[hybrid DFT (HSE06)] triclinic barium titanate (BaTiO3) (space group No. 2): computed VBM–CBM gap = 5.84 eV [experiment: BaTiO3 (P4mm): band gap = 3.3 eV (n-type)]
[r²SCAN+rVV10] HgZnBeTe3 (space group C2221), (310) surface: surface energy = 0.40 J/m2
[DFT (r2SCAN)] hexagonal NiPdGe (space group No. 189): ΔHf = -0.40 eV atom⁻¹
[DFT (r2SCAN)] orthorhombic Ru4GaAl4Ge (space group No. 38): bulk modulus = 197 GPa
[DFT (r2SCAN)] cubic WCo6Ga (space group No. 225): maximum magnetic moment on an individual atom = 1.48 μ_B, Js = 0.00 T, magnitude of the spin polarization at the Fermi level = 0.00 %, magnetic energy difference ΔE = E_other − EFM (lowest-energy other order) = -19 meV per magnetic atom
[hybrid DFT (HSE06)] orthorhombic Mg2TeO5 (space group No. 63): ΔHf = -1.94 eV atom⁻¹
[DFT (r2SCAN)] orthorhombic Ti2TaIr3 (space group No. 51): ΔHf = -0.81 eV atom⁻¹
[DFT (r2SCAN)] trigonal Li3DyAs2 (space group No. 164) (remark: another defect is cheaper): lowest E_f (antisite pair) = 2.20 eV
[HSE06+D3] orthorhombic CuHgTeBr (space group No. 51): computed VBM–CBM gap = 1.49 eV
[DFT (r2SCAN)] monoclinic V3Mn5Si16 (space group No. 12), (132) face: surface energy = 1.86 J/m2
[DFT (r2SCAN)] Ni3S2 (space group R32): ΔHf = -0.43 eV atom⁻¹ [experiment: formation enthalpy = -216 kJ/mol (give or take 0.017, at 298 K, by oxide-melt solution calorimetry)]
[DFT (r2SCAN)] tetragonal BaSr2Ti2O7 (space group No. 139): ρ = 5.41 g/cm³, energy relative to the most stable decomposition products = 4 meV/atom, cohesive energy (E_coh) = 6.27 eV atom⁻¹
[r²SCAN+rVV10] hexagonal InTa3S6 (space group No. 189): computed VBM–CBM gap = 0.00 eV
[DFT (r2SCAN)] orthorhombic GdAuO3 (space group No. 57), (100) face: VBM depth below vacuum = 5.55 eV
[DFT (r2SCAN)] rhombohedral Y2RuIr3 (space group No. 166): ΔHf = -0.74 eV atom⁻¹
[r²SCAN+rVV10] SrSiO3 (space group Cmcm): ρ = 3.69 g/cm³, energy relative to the most stable decomposition products = -44 meV/atom, cohesive energy (E_coh) = 6.37 eV atom⁻¹ [experiment: SrSiO3 (monoclinic, C2/c): density = 3.65 g/cm³]
[DFT (r2SCAN)] Co3CdN (space group Pm-3m), (111) surface: electron work function = 4.90 eV
[DFT (r2SCAN)] tetragonal VRuPd (space group No. 129): cell volume per atom = 14.0 Å^3/atom
[r²SCAN+U] cubic Rb2Ni2(SO4)3 (space group No. 198): cell volume per atom = 12.9 Å^3/atom
[DFT (r2SCAN)] trigonal GaSi18As6 (space group No. 162): largest {hkl} Wulff area fraction = 77 %, elongation of the Wulff polyhedron = 1
[r²SCAN+rVV10] wurtzite zinc selenide (space group No. 186): ρ = 5.34 g/cm³, energy relative to the most stable decomposition products = -490 meV/atom, cohesive energy (E_coh) = 3.02 eV atom⁻¹ [experiment: density = 5.266 g/cm³ (wurtzite); ZnSe (F-43m): cohesive energy = 2.58 eV per atom (printed per chemical bond, four bonds per atom pair)]
[DFT (r2SCAN)] monoclinic BiAuO2 (space group No. 15): ΔHf = -0.73 eV atom⁻¹
[DFT (r2SCAN)] monoclinic La2Pd (space group No. 12): maximum magnetic moment on an individual atom = 0.11 μ_B, Js = 0.08 T, magnitude of the spin polarization at the Fermi level = 17 %, magnetic energy difference ΔE = E_other − EFM (lowest-energy other order) = 14 meV per magnetic atom
[DFT (r2SCAN)] triclinic Mn10AlSi9N20 (space group No. 1): net magnetic moment μ = 0.03 μ_B/atom
[DFT (r2SCAN)] Be11PtSe12 (space group Pmna), (100) surface (remark: perhaps lowered by a distortion): surface energy = 0.18 J/m2
[DFT (r2SCAN)] orthorhombic MnNiP (space group No. 62): cell volume per atom = 11.9 Å^3/atom
[DFT (r2SCAN)] monoclinic Sc2Zr3WN6 (space group No. 12): rigidity modulus = 146 GPa, E-modulus = 369 GPa
[r²SCAN+rVV10] Bi2Se2S (space group Pnma): hydrogenic acceptor ionization energy EA = 7.3 meV, hydrogenic acceptor radius = 19.3 angstrom, donor level depth EC − ED (hydrogenic model) = 1.8 meV, effective donor Bohr radius aD = 77.0 angstrom, static relative permittivity εr screening a point charge = 52.5
[r²SCAN+rVV10] CsZr5N6 (space group P63/mmc): ΔHf = -1.75 eV atom⁻¹
[DD-r²SCANH with spin-orbit coupling] monoclinic GaPaSe4 (space group No. 12): difference between the lowest direct and fundamental band gaps (E_dir − Eg) in DD-r2SCANH = 0.01 eV
[DFT (r2SCAN)] hexagonal MgTiS2 (space group No. 194), (10-11) face: surface energy = 1.07 J/m2
[DFT (r2SCAN)] tetragonal ordered Zr0.5Ti0.5NiGe (space group No. 115): ρ = 7.04 g/cm³, energy relative to the most stable decomposition products = 21 meV/atom, cohesive energy (E_coh) = 5.35 eV atom⁻¹